{"compound": "hexagonal B2Ir3Nd", "space_group": "P6/mmm", "system": "+2.4% uniaxial strain along [11-20]", "method": "GGA-PBEsol", "volume [Å³ per atom]": 13.4}
{"compound": "BaPbTi2O6", "space_group": "P4/mmm", "system": "at 10 GPa", "method": "GGA-PBEsol", "calculated band gap [eV]": 1.82}
{"compound": "monoclinic NNbO3Ti", "space_group": "P21", "method": "MACE-MPA-0 (machine-learned potential)", "shear modulus (Hill average) [GPa]": 72.74, "Young's modulus (Hill average) [GPa]": 190.5, "Poisson's ratio (Hill average)": 0.309, "longitudinal speed of sound in a polycrystal [km/s]": 7.075, "transverse speed of sound in a polycrystal [km/s]": 3.718, "elastic Debye temperature [K]": 562.4}
{"compound": "W2CuAl5", "space_group": "P4/mmm", "system": "-1.6% biaxial strain in the (110) plane", "method": "EAM (force field)", "volume [Å³ per atom]": 15.9}
{"compound": "hexagonal Cl3In2Mn2N3", "space_group": "P-6m2", "system": "on the lattice of Y2Mn2N3Cl3", "method": "r²SCAN", "net moment [μB per atom]": 0.72}
{"compound": "monoclinic ordered Hf0.25Zr0.75N", "space_group": "C2/m", "system": "+1.6% uniaxial strain along [010]", "method": "r²SCAN", "volume [Å³ per atom]": 12.0}
{"compound": "trigonal Ce2O6Ti", "space_group": "P-3m1", "method": "GGA-PBEsol", "volume [Å³ per atom]": 11.8}
{"compound": "monoclinic Nb2NiO8Sn", "space_group": "C2/m", "system": "-1% biaxial strain in the (001) plane", "method": "PBE+U", "net moment [μB per atom]": 0.17}
{"compound": "monoclinic ordered Si0.5Ge0.125Sn0.375", "space_group": "P2", "system": "-2% biaxial strain in the (001) plane", "method": "r²SCAN", "lattice constant a [Å]": 5.749, "lattice constant b [Å]": 5.804, "lattice constant c [Å]": 5.974, "density [g/cm³]": 4.508, "mean distance to the nearest neighbour [Å]": 2.468, "shortest distance from Sn to its first shell of neighbours [Å]": 2.562}
{"compound": "rhombohedral Cu3Pd3Sn2", "space_group": "R-3m", "method": "PET-MAD-S 1.6 (machine-learned potential)", "volume [Å³ per atom]": 15.0}
{"compound": "trigonal Cl2KTl", "space_group": "P-3m1", "method": "GGA-PBE", "hole mass (harmonic mean over directions) [m_e]": 1.347, "shear modulus (Hill average) [GPa]": 7.58, "Young's modulus (Hill average) [GPa]": 19.92, "elastic constant C11 [GPa]": 24.48, "elastic constant C12 [GPa]": 13.55}
{"compound": "tetragonal NbO4Zr", "space_group": "P-4m2", "system": "-1.5% biaxial strain in the (110) plane", "method": "GGA-PBE", "strain normal to the (110) plane [%]": 0.830}
{"compound": "monoclinic ordered Hf0.25Ti0.75O2", "space_group": "C2/m", "method": "GGA-PBEsol", "hole mass (harmonic mean over directions) [m_e]": 2.923}
{"compound": "Li2AuAgZn2", "space_group": "P-6m2", "method": "GGA-PBE", "density of states within about 0.2 eV of the Fermi level [states/eV per atom]": 0.326}
{"compound": "VAl3O6", "space_group": "R3", "method": "GGA-PBEsol", "largest spin moment on one atom [μB]": 1.825}
{"compound": "rhombohedral Co2Ni3Si10", "space_group": "R-3m", "system": "+0.8% biaxial strain in the (0001) plane", "method": "GGA-PBEsol", "lattice constant a [Å]": 3.804, "lattice constant c [Å]": 46.18, "density [g/cm³]": 4.949, "mean distance to the nearest neighbour [Å]": 2.288, "shortest distance from Ni to its first shell of neighbours [Å]": 2.300, "longest distance from Ni to its first shell of neighbours [Å]": 2.398}
{"compound": "tetragonal AsCCsY2", "space_group": "P4mm", "method": "GGA-PBE", "energy of formation [eV per atom]": -0.45}
{"compound": "tetragonal AuKMnS2", "space_group": "I-4m2", "method": "GGA-PBE", "remark": "not the ground state", "largest spin moment on one atom [μB]": 4.059}
{"compound": "rhombohedral Mg2O6SiTi", "space_group": "R3", "method": "r²SCAN+D3(BJ)", "calculated smallest direct gap [eV]": 3.998}
{"compound": "ε-TiH2", "space_group": "I4/mmm", "system": "+0.5% biaxial strain in the (110) plane", "expt.": "unstrained TiH2 (I4/mmm): volume 7.25 Å³/atom (diffraction)", "method": "GGA-PBEsol", "volume [Å³ per atom]": 7.0}
{"compound": "CdI2-type magnesium bromide", "space_group": "P-3m1", "system": "+1% biaxial strain in the (0001) plane", "method": "DFT-LDA", "remark": "without LO-TO splitting", "top optical phonon [cm⁻¹]": 303}
{"compound": "cubic H3KMn", "space_group": "Pm-3m", "system": "spins alternating (001) planes", "method": "GGA-PBEsol", "largest spin moment on one atom [μB]": 3.403, "energy relative to the ferromagnetic start [meV per Mn atom]": 16.16}
{"compound": "monoclinic Al6As2N3P", "space_group": "Cm", "system": "-3% uniaxial strain along [001]", "method": "PET-OMAD-S (machine-learned potential)", "volume [Å³ per atom]": 15.1}
{"compound": "orthorhombic F6NbScZr2", "space_group": "Amm2", "system": "at 6 GPa", "method": "r²SCAN+rVV10", "volume [Å³ per atom]": 13.0}